DFT results

LDA predicts that Ba₂TiSnO₆ [No. 225] (at 6 GPa) has a calculated VBM–CBM gap of 3.15 eV.
PBEsol gives FeTe [Cmcm] (on the lattice of VTe) a calculated VBM–CBM gap of 0.00 eV.
Experiment gives TiO2 (anatase, I41/amd) a band gap of 3.2 eV (bulk value). PBE gives TiO2 [Pnma] a calculated VBM–CBM gap of 2.93 eV.
LDA predicts that ordered Sn₀.₅Si₀.₅O₂ [No. 3] ((001) biaxial strain, ε = +2%) has a calculated VBM–CBM gap of 2.61 eV.
LDA predicts that FeB2 [Pnma] (-1% biaxial strain in the (010) plane) has a calculated VBM–CBM gap of 0.40 eV.
LDA predicts that SnGeTe2 [Pmn21] (at 2 GPa) has a calculated VBM–CBM gap of 0.00 eV.
PBEsol gives La₃Ti₂N₃O₄ [No. 119] ((001) biaxial strain, ε = -4.5%) a calculated VBM–CBM gap of 1.14 eV.
r2SCAN gives KScZr₂O₆ [No. 25] (at 12 GPa) a calculated VBM–CBM gap of 4.16 eV.
HSE06@PBE predicts that AlBN₂ [No. 160] has a calculated VBM–CBM gap of 4.54 eV.
As measured, CaF2 (Fm-3m) has a band gap of 12.0 eV. HSE06 gives fluorite calcium fluoride a calculated VBM–CBM gap of 9.40 eV.
HSE06 predicts that ScSi2NbO8 [I-4m2] (-3.6% biaxial strain in the (110) plane) has a calculated VBM–CBM gap of 4.47 eV.
In the lab, SmS (Fm-3m) shows a band gap of 0.2 eV (4f-5d transition, approximate). HSE03 predicts that samarium monosulphide (SmS) [No. 225] has a calculated VBM–CBM gap of 0.00 eV.